HSE06@PBE gives Sn2GeSiO8 (P2, monoclinic) a calculated bandgap energy of 4.02 eV. GW (G0W0@PBE) gives the potassium sodium chloride KNaCl2 (P-3m1, trigonal) (-0.75% biaxial strain in the (0001) plane) a calculated bandgap energy of 7.82 eV. BLYP gives the potassium lead copper bromide K2PbCuBr6 (Fm-3m, cubic) a calculated bandgap energy of 0.00 eV. HSE06@PBE gives the indium gallium nitride InGa5N6 (Cm, monoclinic) (-1.5% biaxial strain in the (001) plane, other dimensions held) a calculated bandgap energy of 2.65 eV. DFT-PBEsol predicts that In4GaAs2Bi3 (I-4m2, tetragonal) has a calculated bandgap energy of 0.00 eV. hybrid DFT (HSE06) predicts that the calcium cadmium phosphide CaCd2P2 (P-3m1, trigonal) has a calculated bandgap energy of 1.66 eV. In experiments on it, the band gap is 1.58 eV (powder, photoluminescence). PBE0@PBE predicts that Al2AsSb (R3m, rhombohedral) (+2.4% biaxial strain in the (10-10) plane, other dimensions held) has a calculated bandgap energy of 1.39 eV. HSE06@PBE gives the calcium chloride CaCl2 (Fm-3m, cubic) a calculated bandgap energy of 6.39 eV. As measured, CaCl2 (Pnnm) has a band gap of 10.5 eV (single crystal, XPS and quantum yield).